DFT results

When Ag3Sb11 (space group Cm, monoclinic) is calculated with PBEsol, the calculated E_gap is 0.35 eV.
When MgMn3SSeTe2 (space group Pm, monoclinic) is calculated with PBEsol (remark: not the ground state), the calculated E_gap is 0.00 eV.
When BaAlSb2O8 (space group P-3m1) is calculated with SCAN+rVV10, the calculated E_gap is 0.00 eV.
When ordered Hf0.5Zr1.5Pd (space group P4mm, tetragonal) is calculated with HSE06, the calculated E_gap is 0.00 eV.
We ran HSE06 on InGaZnO4 (IGZO) (space group R3m, rhombohedral) (+4.5% shear strain between [0001] and [11-20]) and found that its calculated E_gap is 2.93 eV. Measurements on unstrained InGaZnO4 (R-3m) find a band gap of 3.27 eV (powder, optical gap).
We ran HSE06 on Cl4RbSTa (space group C2, monoclinic) and found that its calculated E_gap is 3.46 eV.
We ran HSE06 on Ta2Ti4CN2 (space group C2) and found that its calculated E_gap is 0.00 eV.
We ran HSE06 on AlAs3BGa (space group P3m1, trigonal) and found that its calculated E_gap is 1.04 eV.
When B2NP (space group R3m, rhombohedral) is calculated with TPSS, the calculated E_gap is 0.22 eV.
When Cs2KInI4 (space group P2/m) is calculated with mBEEF, the calculated E_gap is 3.50 eV.
We ran HSE06 on Na2K3Br5 (space group C2/m) (on the lattice of Na2Tl3Br5) and found that its calculated E_gap is 5.32 eV.
When AgCuZnSiSe4 (space group I-4) (+0.5% biaxial strain in the (100) plane) is calculated with HSE06, the calculated E_gap is 1.43 eV.
When Ag2LaMg2 (space group I4/mmm, tetragonal) is calculated with HSE06, the calculated E_gap is 0.00 eV.
We ran PBEsol on Ag3F7Ti (space group R3m, rhombohedral) and found that its calculated E_gap is 1.37 eV.
When AgBiO2 (space group P21/m, monoclinic) is calculated with PBEsol, the calculated E_gap is 1.17 eV.
When LaBr2 (lanthanum dibromide) (space group R3m, rhombohedral) (+1.2% biaxial strain in the (0001) plane) is calculated with r2SCAN+D4, the calculated E_gap is 0.00 eV.